formula	symmetry	system	method	remark	volume [Å³ per atom]	measured
AlBN2	Pmm2	at p = 8 GPa	rev-vdW-DF2	-	9	-
C18H12F4	P-1	-1% [010] uniaxial strain	HSE06+D3	-	10	unstrained C18H12F4 (P-1): volume = 10.41 Å³/atom (183 K, diffraction)
Zr3Ti3GaBi2	P-62m	-	PBEsol	-	20	-
Ba6Pd5O15	R32	-	vdW-DF2	-	17	-
Nb4VCu5	P4/mmm	-	r²SCAN	-	14	-
CdHg3S4	P-43m	-3% biaxial strain in the (110) plane	Stillinger-Weber (force field)	-	24	-
Al2PAs	R3m	biaxially strained by -0.8% in the (10-10) plane	PET-OMAD-S (machine-learned potential)	-	21	-
Cu2HgSiO4	Pmn21	-0.75% [010] uniaxial strain	MACE-MPA-0 (machine-learned potential)	-	13	-
antiperovskite Sc3InN	Pm-3m	-	r²SCAN	-	18	volume = 17.60 Å³/atom (diffraction)
NaBiZr2O6	C2/m	-	HSE06	-	17	-
Cu4ZnHgSn2Se6Te2	Cm	+3% [010] uniaxial strain	PBEsol	-	25	-
Mg2Zn3S5	Imm2	+1% [010] uniaxial strain	r²SCAN	-	21	-
CaLa2MnO6	R-3	-	AM05	-	13	-
In2ZrSnF10	C2/m	-	PBEsol	-	21	-
La2CoAg	P21/m	+1.5% uniaxial strain along [010]	PET-OMat-S (machine-learned potential)	doubtful: it relaxed to a cell whose proportions differ from the given one's by over 8%	26	-
α-tin selenide	Pnma	-	r2SCAN+rVV10	-	27	SnSe (Fm-3m): volume = 27.27 Å³/atom (diffraction)
RbSnBi	P63mc	-	N12	-	41	-
MgBeMn4Se6	P3m1	-	SevenNet-0 (machine-learned potential)	-	25	-
Ti2CoPd2Si4	P-3m1	-	HISS	-	15	-
Ta2AlC MAX phase	P63/mmc	at 5 GPa	HSE06	-	14	-
orthorhombic germanium selenide	-	at p = 2 GPa	r2SCAN+rVV10	-	22	GeSe (Pnma) at ambient pressure: volume = 22.57 Å³/atom (diffraction)
CuGe2P3	Cc	-	optPBE-vdW	-	20	-
InGa3N2As2	R3m	at p = 8 GPa	WC	-	17	-
CdSn4Se5	I4/m	at p = 1.5 GPa	PBEsol	-	25	-